Computed values

Experimentally, YAsO4 (I41/a) has a = 4.982, c = 11.207 Å (single crystal, single-crystal X-ray diffraction). Experimentally, YAsO4 (chernovite, I41/amd) has a density of 4.866 g/cm³ (single crystal, calculated from X-ray cell). r²SCAN predicts that scheelite-type YAsO₄ has a lattice parameter a of 5.005 Å, a unit-cell parameter c of 11.21 Å, a mass density of 5.389 g/cm3, a mean nearest-neighbour distance of 1.811 Å and a shortest interatomic distance d_min of 1.706 Å.
optB88-vdW gives a Sn-for-Zn substitution (SnZn) in Li₃Zn (Fm-3m) (substitution level 1/8) a substitutional energy of -1.26 eV.
r2SCAN+D3(BJ) predicts that Ruddlesden-Popper Ba₂SnO₄(001) (I4/mmm) (19.9 Å thick film) (remark: doubtful: it includes the strain energy of another functional's geometry) has an E_surf of 0.69 J/m².
LDA gives the (11-20) surface of InAl2P3 (P3m1) (6.0 Å film) a CBM depth below vacuum of 5.11 eV.
GGA-PBEsol predicts that stishovite (SiO₂) has a max. Γ phonon freq. (computed cell) of 926.2 cm-1.
r²SCAN predicts that VFe₂Sn (Fm-3m) (remark: not the ground state; doubtful) has a N(E) within ~0.4 eV of EF of 0.843 states/eV per atom, a spin polarisation near the Fermi level of -37.57 % and a largest on-site spin moment of 2.104 μ_B.
r²SCAN predicts that a film, in (001) orientation, of Zr₂Ag (thickness: approx. 12 Å) has a N(E) within ~0.2 eV of EF of 1.232 states/eV per atom.
PET-OMAD-S (machine-learned potential) gives a Ga-for-Al substitution (GaAl) in Zr₄CdAlC₂ (P-6m2) ((0001)-oriented, in-plane biaxial strain of -0.75%, 1 of 4 sites doped) a substitutional energy of -0.35 eV.
LDA gives a two-dimensional (2D) nanosheet of ordered W₀.₅Mo₀.₅S₂ (Cm) (1-layer slab) (remark: doubtful) a hole effective mass mh* harmonically averaged over directions of 0.505 mₑ.
GGA-PBE predicts that a Sb-for-Zr substitution (SbZr) in t-ZrO₂ (substitution level 1/8) has a lattice parameter a of 3.635 Å, a unit-cell parameter c of 5.316 Å, an average distance from the dopant site to its 4 nearest neighbors of 2.111 Å and an atomic volume change ΔΩ/Ω0 of 1.480 %.
r²SCAN gives a neutral Ge-on-Al antisite defect (GeAl) in LaAl₂Ge₂ (P-3m1) (in-plane strain: -1.5% biaxial, plane: (0001), cell size: 45 atoms, μi = μi(pure element)) a formation energy E_f of 1.06 eV.
optB88-vdW predicts that a neutral Au self-interstitial (Auᵢ) in AuIn₂ (Fm-3m) (supercell of 24 atoms) has a N(E) within ~0.4 eV of EF of 0.303 states/eV per atom.
PBE+D4 gives Mg4AgAu3 (Im-3m) a formation enthalpy of -0.44 eV atom⁻¹.
Experimentally, SnSe (Fm-3m) has a = 5.99 Å (NaCl type, 298 K). Experimentally, SnSe (orthorhombic distorted rock salt, Pnma) has a density of 6.18 g/cm³ (300 K). GGA-PBEsol gives rock-salt SnSe a lattice parameter a of 5.941 Å, a mass density of 6.262 g/cm3, a mean nearest-neighbour distance of 2.970 Å and an average distance from Se to its 6 nearest neighbors of 2.970 Å.
AM05 predicts that a Si-for-N substitution (SiN) in GaAlNAs (Pmm2) (substitution level 1/8) (remark: doubtful: the average over energy may be far from the value at the Fermi level itself, and can even change the other way) has a N(E) within ~0.4 eV of EF of 0.161 states/eV per atom.
GGA-PBEsol predicts that ilmenite CdTiO₃(10-11) (R-3) (4.3 Å thick film) has a CBM depth below vacuum of 3.53 eV.
LDA predicts that RuRhCoAl₃(010) (Amm2) (10.3 Å thick film) has a WF of 5.01 eV.
MACE-MPA-0 (machine-learned potential) gives Zn₃SeTe₂ (Imm2) a GH of 22.16 GPa and a polycrystalline Young's modulus (Hill) of 57.64 GPa.
PW91 gives AuCu3-type ScIn₃(111) (Pm-3m) (5.1 Å thick film) (remark: doubtful: it includes the strain energy of another functional's geometry) an E_surf of 0.69 J/m².
GGA-PBEsol predicts that AgLiCl₂(10-10) (R-3m) (4.3 Å thick film) has a mean nearest-neighbour distance of 2.431 Å, a film thickness t from the outermost nuclear positions of 3.743 Å and a shortest interatomic distance d_min of 2.276 Å.
GGA-PBEsol predicts that a neutral Hf-on-Zr antisite (site 3 of 3) in Hf2Zr3MoN6 (Pm) (24-atom cell) has a N(E) within ~0.4 eV of EF of 0.374 states/eV per atom.
Measurements on Rh (Fm-3m) find a work function of 4.98 eV (thermionic emission). GGA-PBE predicts that Rh(311) (12.5 Å thick film) has a WF of 4.55 eV.
r2SCAN+rVV10 gives BaSi₂(110) (I4₁/amd) (8.3 Å thick film) a N(E) within ~0.2 eV of EF of 0.494 states/eV per atom.
vdW-DF predicts that a neutral Li vacancy (VLi) (next to 12 Li) in Li₄Sr (P6₃/mmc) (Li-rich environment, 30 atoms per supercell) (remark: doubtful: it includes the strain energy of another functional's geometry) has a formation energy E_f of 0.30 eV.
r²SCAN predicts that orthorhombic PtSi (Pnma) has a N(E) within ~0.4 eV of EF of 0.217 states/eV per atom.
PBE+D3(BJ) gives a sheet of SnSSe (Pm) (1 layer) a CBM depth below vacuum of 5.23 eV.
Experimentally, Pd2Si (P-62m) has a work function of 5.1 eV. GGA-PBE predicts that hexagonal Pd₂Si(10-10) (5.6 Å thick film) has a WF of 4.58 eV.
GGA-PBEsol predicts that normal spinel Mg2SnO4 (Fd-3m) has a formation enthalpy of -2.31 eV atom⁻¹.
GGA-PBE gives a P-for-Si substitution (PSi) in ordered Si₀.₅Ge₀.₅ (P3m1) (substitution level 1/18) (remark: doubtful) a substitutional energy of 0.19 eV.
Experiment gives bulk Si (adamantine, Fd-3m) a band gap of 1.12 eV (300 K). GGA-PBEsol predicts that Si(001) (4.1-Å-thick slab passivated with hydrogen) has a theoretical bandgap of 2.07 eV.
GGA-PBE predicts that the (11-20) surface of InGa3As2Sb2 (P3m1) (8.6 Å film) has an ionization potential (IP) of 4.87 eV.
GGA-PBE predicts that a Hf-for-Zr substitution (HfZr) in AlB2-type ZrB₂ (substitution level 1/8) has a substitutional energy of 0.04 eV.